Th3C4Sb (space group I-42m) by r²SCAN+rVV10 => volume per atom 20 Å3/atom
BP (space group P4$_2$/mnm) by r2SCAN meta-GGA => volume per atom 12 Å3/atom; vs experiment: BP (F-43m): volume 11.68 Å³/atom (diffraction)
MgInAs (space group P21/m) by r2SCAN meta-GGA => volume per atom 24 Å3/atom
Ga$_{27}$As$_{25}$N$_2$ (space group P1) by r2SCAN meta-GGA => volume per atom 22 Å3/atom
Sc$_{15}$Zr$_{21}$B$_4$C$_{36}$ (space group P4mm) by r2SCAN meta-GGA => volume per atom 13 Å3/atom
ordered Hf$_{0.25}$Ti$_{0.75}$C (space group R$\bar{3}$m) by r2SCAN meta-GGA => volume per atom 11 Å3/atom
Sc$_5$O$_7$ (space group C2/m) by r2SCAN meta-GGA => volume per atom 11 Å3/atom
Mg$_2$GeSeBrCl$_3$ (space group P3m1) by r2SCAN meta-GGA => volume per atom 26 Å3/atom